Simulation summary

Cu15GaPt16 (R-3m) by DFT (r2SCAN) => cell parameter a 10.94 Å, cell length c 12.69 Å
Nb2Zr2C3 (C2/m) by DFT (r2SCAN) => cell parameter a 10.96 Å, b lattice parameter 3.273 Å, cell length c 5.547 Å, D_calc 6.951 g/cm3, nearest-neighbor distance averaged over all atoms 2.208 Å, conventional-cell β 104.0 °
EuH2 (Pnma) by DFT (PBEsol) => cell parameter a 5.932 Å, b lattice parameter 3.628 Å, cell length c 6.902 Å, D_calc 6.886 g/cm3, nearest-neighbor distance averaged over all atoms 2.345 Å, minimum interatomic distance 2.285 Å; vs measured: a = 6.261, b = 3.81, c = 7.224 Å (powder X-ray diffraction, on the paper's own axes)
Y2PTe (R3m), Zr-for-Y substitution (3-fold site), substitution level 1/14 by DFT (r2SCAN) => cell parameter a 4.063 Å, cell length c 21.59 Å, ⟨d⟩ from the doped site to its 3 NNs 2.641 Å, relative variation of the volume per atom -1.382 %